formula	symmetry	system	theory	remark	result	observed
Pt3Se4Te2	-	sheet	r²SCAN	doubtful	work function 5.3 eV	-
WGeSi	Cmcm	-	LDA	-	volume 14 Å³/atom	-
Ta2AsP	Imm2	-	GGA-PBE	-	density of states within about 0.4 eV of the Fermi level 0.206 states/eV per atom	-
ZrTiNb2Si4	Pmmm	1 + 1 superlattice	GGA-PBE	-	energy of formation -0.4 eV/atom	-
tetragonal RhPt	P4/mmm	m/n superlattice, m = 1, n = 1	LDA	-	resistivity times mean free path, ρλ (along c) 3.178 10⁻¹⁶ Ω m²	-
Sb₂SeTe₂	-	isolated sheet, 2L, θ = 180°, Se aligned over a subsurface Te atom	LDA	doubtful	ionization energy 4.5 eV	-
monoclinic ZrSnO₄	P2₁/c	-	GGA-PBEsol	-	calculated band gap 2.7 eV	-
Ti2Ni2SiGe	R3m	1 + 1 superlattice	PET-OMat-S (machine-learned potential)	-	shear modulus (Hill average) 86.46 GPa; Young's modulus (Hill average) 217.5 GPa; Poisson's ratio (Hill average) 0.258; longitudinal speed of sound in a polycrystal 6.717 km/s; transverse speed of sound in a polycrystal 3.837 km/s; elastic Debye temperature 517.1 K	-
iron dibromide	-	isolated sheet	rev-vdW-DF2	-	net moment 1.3 μB/atom	-
SnSSe	-	sheet	PBE0@PBE	doubtful	electron affinity 4.8 eV	-
wurtzite GaP	P63mc	-	MACE-MPA-0 (machine-learned potential)	-	volume 21 Å³/atom	GaP (F-43m): volume 20.24 Å³/atom (diffraction)
hexagonal CsTaS₃	P6₃mc	-	r²SCAN	-	energy of formation -1.4 eV/atom	-
SnZnSe₂	-	isolated sheet	PBE+D3(BJ)	-	energy of formation -0.3 eV/atom	-
hexagonal PdPtAu₂	P6̄m2	m/n superlattice, m = 3, n = 3	GGA-PBEsol	doubtful	density of states within about 0.4 eV of the Fermi level 0.652 states/eV per atom	-
gallium monoselenide	-	isolated sheet, two monolayers stacked with a 180° twist, selenium above selenium	HSE	-	ionization energy 6.1 eV	-
MoSe2	-	sheet, two layers, turned 180°, Se over Mo	HSE06@PBE	-	ionization energy 5.2 eV	-
cadmium dichloride	-	isolated sheet, bilayer, parallel stacking, Cl over Cl	PBE+D3(BJ)	-	lattice constant a 3.841 Å; mean distance to the nearest neighbour 2.657 Å; height between the outermost atoms 9.476 Å; spacing of the two layers' centres 6.548 Å	-
C15 HfZn2	Fd-3m	-	GGA-PBE	-	density 10.36 g/cm³; mean distance to the nearest neighbour 2.747 Å; lattice constant a 7.346 Å; mean distance from Hf to its 16 nearest neighbours 3.079 Å	a = 7.32 Å (diffraction)
NbS2	-	sheet, two layers, turned 180°, S over Nb	rVV10	-	density of states within about 0.2 eV of the Fermi level 0.650 states/eV per atom; binding energy of the two layers 0.434 J/m²	-
PbHgTe₂	-	isolated sheet, two monolayers in the same orientation, tellurium above mercury	r²SCAN+D3(BJ)	-	calculated smallest direct gap 0.688 eV	-
orthorhombic Y₂Al₂SiGe	Amm2	m/n superlattice, m = 1, n = 1	GGA-PBE	-	mean distance from Ge to its 9 nearest neighbours 2.874 Å	-
zirconium(I) chloride	-	isolated sheet, two monolayers in the same orientation, chlorine above zirconium	PBE+D3(BJ)	-	work function 3.8 eV	-
Mg3Sb2As2P2	P-42m	2 + 2 superlattice	GGA-PBEsol	-	density of states within about 0.4 eV of the Fermi level 0.272 states/eV per atom	-
Pb2CGe	P63mc	-	GGA-PBE	-	volume 26 Å³/atom	-
orthorhombic TaWMo₂As₂P₂	Pmm2	m/n superlattice, m = 2, n = 2	SevenNet-l3i5 (machine-learned potential)	-	volume 16 Å³/atom	-
hexagonal europium digermanide	P6/mmm	-	r²SCAN	-	largest spin moment on one atom 6.445 μB	-
tetragonal CsRbSe	P4/nmm	m/n superlattice, m = 1, n = 1	PET-OMat-S (machine-learned potential)	-	bulk modulus 13 GPa	-
marcasite-type ruthenium diantimonide	Pnnm	-	PET-OMat-S (machine-learned potential)	-	volume 22 Å³/atom	volume 21.05 Å³/atom (diffraction)
tetragonal CoNiAg₂Cu₄	P4/mmm	m/n superlattice, m = 1, n = 1	EAM (force field)	not the ground state	shear modulus (Hill average) 24.10 GPa; Young's modulus (Hill average) 67.67 GPa	-
Ag2CuSn	Pm	-	PET-OMat-S (machine-learned potential)	-	energy of formation 0.0 eV/atom	-
tetragonal NbW	P4/mmm	m/n superlattice, m = 3, n = 3	PBE+SOC	-	volume 17 Å³/atom	-
wurtzite CdSe	P63mc	-	HSE	-	calculated band gap 1.3 eV	band gap 1.73 eV (bulk)